DFT results

* In3AlAs2Te3 (Cm): HSE theoretical band gap Eg 0.6 eV
* CaBeF4 (I41/amd): HSE theoretical band gap Eg 10.4 eV
* SrTiCl6 (P42/m): HSE theoretical band gap Eg 3.4 eV
* Mg2Hg (Pnma): r²SCAN theoretical band gap Eg 0.0 eV [expt.: Mg2Hg (phase not stated): band gap 0 eV (a metal, no gap)]
* Rb2O (Pnma): HSE theoretical band gap Eg 3.4 eV
* SrCaZnBiAs (Ima2): HSE theoretical band gap Eg 0.7 eV
* ordered Ga0.5Al0.5Te2 (Cm): HSE06+D3 theoretical band gap Eg 0.1 eV
* Dion–Jacobson RbSr2Ta3O10: HSE theoretical band gap Eg 3.6 eV
* AgV2O6 (P-1): r²SCAN+rVV10 theoretical band gap Eg 0.3 eV
* defect chalcopyrite HgGa2Te4 (I-4): HSE theoretical band gap Eg 1.5 eV
* P2O3S2 (C2): r²SCAN+rVV10 theoretical band gap Eg 4.8 eV
* ZrNb3Sn2C2 (P3m1): GGA-PBEsol theoretical band gap Eg 0.0 eV
* MgPt2Al2 (P-3m1): r²SCAN theoretical band gap Eg 0.0 eV
* Cs3Li2SnAs3 (P-62m): HSE theoretical band gap Eg 1.5 eV
* Mg2ZnTeO6 (P-1): r²SCAN theoretical band gap Eg 3.1 eV
* La3AgSiS7 (P63): DD-r²SCANH with spin-orbit coupling theoretical band gap Eg 3.1 eV
* MgIn2Te4 (I-42m), start: r²SCAN: GW (G0W0@r²SCAN) theoretical band gap Eg 1.9 eV
* TaRhGe (Pnma): r²SCAN theoretical band gap Eg 0.0 eV
* SrB4O7 (Pmn21): DD-r²SCANH with spin-orbit coupling theoretical band gap Eg 11.2 eV [expt.: optical gap 10.33 eV (orthorhombic Pmn21, optical absorption edge)]
* Cs6Na2Pb (Fm-3m): HSE theoretical band gap Eg 0.0 eV
* RbPb(CO3)F (P-6m2): r²SCAN theoretical band gap Eg 3.7 eV [expt.: band gap 4.1 eV (powder, 295 K, diffuse reflectance absorption edge)]
* RhTaO4 (I41md): DD-r²SCANH with spin-orbit coupling theoretical band gap Eg 2.6 eV
* CsK2As7P4 (P21/c): HSE theoretical band gap Eg 2.1 eV
* AgBi2S3Cl (P21/m): HSE06 with spin-orbit coupling theoretical band gap Eg 1.2 eV